Simulation summary

r²SCAN+D3(BJ) run on C₅H₁₀N₁₀O₂ (P-1), at 2 GPa finished: V/N = 9.0 Å³ per atom; vs experimental value: C5H10N10O2 (P-1) at ambient pressure: volume 10.41 Å³/atom (100 K, diffraction)
PBEsol run on ScAuTe₂ (R-3m) finished: V/N = 25.3 Å³ per atom
r2SCAN run on Na₂UF₈ (I4/mmm), +1.2% biaxial strain in the (001) plane finished: V/N = 14.7 Å³ per atom
PET-MAD-S 1.6 (machine-learned potential) run on Hg₂Pb₃SSe₄ (R3m) finished: V/N = 34.2 Å³ per atom
PET-OMAD-S (machine-learned potential) run on Ca₂Pd₆Ga (C2/m), -1% uniaxial strain along [100] finished: V/N = 17.6 Å³ per atom
PBEsol run on Cs₃KAg₂Sb₂ (Pm) finished: V/N = 38.5 Å³ per atom
r²SCAN+D3(BJ)+SOC run on Na2LaSbTe3S (Pm) finished: V/N = 30.6 Å³ per atom
MACE-MPA-0 (machine-learned potential) run on BaCaMnO₄ (I4mm) finished: V/N = 14.1 Å³ per atom
SevenNet-0 (machine-learned potential) run on Ag2CuAu9 (C2/m), +1.5% biaxial strain in the (100) plane finished: V/N = 17.8 Å³ per atom
r2SCAN run on K₂AgAuSe₂ (C2/m) finished: V/N = 29.4 Å³ per atom
PBEsol run on Ag3AuIn8 (P422) finished: V/N = 21.8 Å³ per atom
PBEsol run on Y₄AsSb₂Se (P2/m) finished: V/N = 26.0 Å³ per atom
r²SCAN+SOC run on LuNb₂Al₄ (I4/mmm), +2% biaxial strain in the (001) plane finished: V/N = 18.6 Å³ per atom
PET-OMAD-S+D3(BJ) (machine-learned potential) run on Sc6WO12 (R-3), -2.4% biaxial strain in the (0001) plane finished: V/N = 10.7 Å³ per atom; vs experimental value: unstrained Sc6WO12 (R-3): volume 11.64 Å³/atom (diffraction)
MACE-MPA-0+D3(BJ) (machine-learned potential) run on C3H5AuClN (P21/m) (remark: doubtful: it relaxed to a cell whose proportions differ from the given one's by over 8%) finished: V/N = 13.6 Å³ per atom
r2SCAN run on Pb₄Si₃ (R3m) finished: V/N = 31.3 Å³ per atom
r2SCAN run on iridium monosilicide (Pmmn) finished: V/N = 13.6 Å³ per atom; vs experimental value: IrSi (Pnma): volume 13.99 Å³/atom (diffraction)
r2SCAN run on YZrPt2 (P4/mmm) finished: V/N = 20.1 Å³ per atom
r2SCAN run on Sc3Au2Ga (P4/mmm) finished: V/N = 19.2 Å³ per atom
SevenNet-l3i5 (machine-learned potential) run on Tl₃CdBi (P2₁/m) finished: V/N = 31.1 Å³ per atom
PBEsol run on Ti₁₀ON (P-1), +1% uniaxial strain along [001] finished: V/N = 14.6 Å³ per atom
LDA run on Sn3HgSTe3 (R3m) finished: V/N = 27.4 Å³ per atom
PBEsol run on SrVF₆ (R-3m), spins alternating (10-10) planes finished: V/N = 12.6 Å³ per atom
r2SCAN run on MnPtNi2 (P4/mmm) finished: V/N = 12.5 Å³ per atom
PBEsol+D3(BJ)+SOC run on iridium monoboride (Cmcm) finished: V/N = 10.7 Å³ per atom
HSE06 run on Ti₃SbO₂ (P-3m1), at 3 GPa finished: V/N = 12.4 Å³ per atom
HSE06 run on Fe6CoSi7 (P4/mmm) finished: V/N = 10.0 Å³ per atom
PBEsol run on AuRh₇ (Fm-3m) finished: V/N = 13.9 Å³ per atom
HISS run on Ta₃SiC (Cmcm) finished: V/N = 14.0 Å³ per atom
PET-OMat-S (machine-learned potential) run on CsKCdPb (Ama2) finished: V/N = 45.6 Å³ per atom
MACE-MPA-0 (machine-learned potential) run on Hf₄VMoN₄ (Cm) finished: V/N = 12.8 Å³ per atom
MACE-MPA-0 (machine-learned potential) run on FeCdGe₂As₄ (I-4) finished: V/N = 23.9 Å³ per atom